Task: estimate the PET-OMat-S (machine-learned potential) result for lanthanum ruthenium arsenide (LaRu₂As₂) in I4/mmm, tetragonal.
Answer: volume per atom 19 A^3/atom

Q: What does GGA-PBEsol give for TaNbP2 in Pmm2?
A: The volume per atom is 16 A^3/atom.

Q: What does MACE-MPA-0 (machine-learned potential) give for alpha-W2C in P-3m1 (-1.6% biaxial strain in the (0001) plane)?
A: The volume per atom is 12 A^3/atom.

Task: estimate the PET-OMat-S (machine-learned potential) result for hafnium niobium titanium carbide (Hf₂NbTi₂C₅) in Imm2, orthorhombic (-1% biaxial strain in the (001) plane).
Answer: volume per atom 11 A^3/atom

Task: estimate the AM05 result for Nb₂CN in R3̄m, rhombohedral (+2% biaxial strain in the (10-10) plane).
Answer: volume per atom 11 A^3/atom

Q: What does SevenNet-0 (machine-learned potential) give for intermetallic Li₂MgPb in P6₃/mmc, hexagonal (-1.2% biaxial strain in the (10-10) plane)?
A: The volume per atom is 22 A^3/atom.
As measured, unstrained Li2MgPb (Fm-3m) has a volume of 19.49 Å³/atom (diffraction).

Task: estimate the GGA-PBEsol result for copper palladium nitride (Cu₃PdN) in Pm3̄m, cubic.
Answer: volume per atom 11 A^3/atom

Task: estimate the GGA-PBEsol result for chromium cadmium germanide (Cr₆CdGe) in Pm3̄, cubic (-0.8% biaxial strain in the (001) plane).
Answer: volume per atom 12 A^3/atom